Crystal, Space group, expt., Method, Volume per atom [Å^3/atom]
KBOC, #160, "volume 12.91 Å³/atom (293 K, diffraction)", AM05, 13